{"formula": "Cu3Pt", "sg": "Pm-3m", "case": "(111) surface, 6.5 Å film", "xc": "LDA", "work function [eV]": 5.48}
{"formula": "ZrSiS(100) surface", "sg": "P4/nmm, tetragonal", "case": "film 5.3 angstroms in thickness", "xc": "r2SCAN", "work function [eV]": 4.45}
{"formula": "ZrTiSi2", "sg": "P21/m", "case": "(100) surface, 15.4 Å film", "xc": "PBE", "work function [eV]": 3.63}
{"formula": "rock-salt ZrN", "sg": "Fm-3m", "case": "(001) surface, 11.5 Å film", "measured": "ZrN (Fm-3m): work function 3.9 eV", "xc": "PBE", "work function [eV]": 2.34}
{"formula": "ZrTi₂N₃(001) surface", "sg": "Immm, orthorhombic", "case": "film 13.8 angstroms in thickness", "xc": "LDA", "work function [eV]": 3.68}
{"formula": "CoCuSi₂(010) surface", "sg": "Pmn2₁, orthorhombic", "case": "film 15.5 angstroms in thickness", "xc": "PBE", "work function [eV]": 4.57}
{"formula": "FeSb2", "sg": "Pnnm", "case": "(110) surface, 8.6 Å film", "xc": "PBEsol", "remark": "doubtful", "work function [eV]": 4.27}
{"formula": "PtSn₄(001) surface", "sg": "Ccce, orthorhombic", "case": "film 9.6 angstroms in thickness", "measured": "PtSn4 (orthorhombic PtSn4, Ccce): work function 4.7 eV (film, (010) face, photoemission secondary electron cut-off)", "xc": "r2SCAN", "work function [eV]": 4.49}
{"formula": "ordered Hf₀.₅Zr₀.₅C(110) surface", "sg": "P4/mmm, tetragonal", "case": "film 11.5 angstroms in thickness", "xc": "rev-vdW-DF2", "work function [eV]": 4.31}
{"formula": "Li₃Ga₂(0001) surface", "sg": "R3̄m, rhombohedral", "case": "film 13.8 angstroms in thickness", "xc": "PBEsol", "work function [eV]": 4.34}
{"formula": "Th₃Ge₂(101) surface", "sg": "P4/mbm, tetragonal", "case": "film 5.5 angstroms in thickness", "xc": "r2SCAN", "work function [eV]": 3.19}
{"formula": "ZnGaAl(0001) surface", "sg": "R3̄m, rhombohedral", "case": "film 6.9 angstroms in thickness", "xc": "PBEsol", "work function [eV]": 4.23}
{"formula": "Heusler ScCu₂In(110) surface", "sg": "Fm3̄m, cubic", "case": "film 6.8 angstroms in thickness", "xc": "PBE", "work function [eV]": 4.12}
{"formula": "ScSb₃Se₂Te₄", "case": "tin incorporated on the antimony sublattice (site 2 of 3) in a sheet, sublattice concentration 1/6", "xc": "PBE", "remark": "doubtful", "work function [eV]": 4.80}
{"formula": "orthorhombic PtSi(001) surface", "sg": "Pnma, orthorhombic", "case": "film 5.9 angstroms in thickness", "measured": "PtSi (Pnma): work function 4.97 eV", "xc": "PBEsol", "work function [eV]": 4.76}
{"formula": "marcasite-type RuTe₂(100) surface", "sg": "Pnnm, orthorhombic", "case": "film 13.4 angstroms in thickness", "xc": "PBE", "work function [eV]": 4.49}
{"formula": "TiVSi₄(001) surface", "sg": "P2/c, monoclinic", "case": "film 8.1 angstroms in thickness", "xc": "PBEsol", "work function [eV]": 4.21}
{"formula": "TiCu", "sg": "Pnma", "case": "(100) surface, 7.8 Å film", "xc": "PBE", "work function [eV]": 3.57}
{"formula": "Ni₃Sn(100) surface", "sg": "Pmmn, orthorhombic", "case": "film 10.5 angstroms in thickness", "xc": "LDA", "work function [eV]": 5.06}
{"formula": "Fe₅Ni₂(100) surface", "sg": "C2/m, monoclinic", "case": "film 4.1 angstroms in thickness", "xc": "r2SCAN", "work function [eV]": 4.59}
{"formula": "AuCu3-type YSn3", "sg": "Pm-3m", "case": "(111) surface, 13.4 Å film", "xc": "r2SCAN", "work function [eV]": 3.95}
{"formula": "B27 TiSi(010) surface", "case": "film 9.1 angstroms in thickness", "xc": "PBEsol", "work function [eV]": 3.97}
{"formula": "MnCo(112̄0) surface", "sg": "P6̄m2, hexagonal", "case": "film 4.9 angstroms in thickness", "xc": "PBE", "remark": "doubtful", "work function [eV]": 4.46}
{"formula": "HfTi2N3", "sg": "I4/mmm", "case": "(110) surface, 4.3 Å film", "xc": "PBEsol", "work function [eV]": 2.61}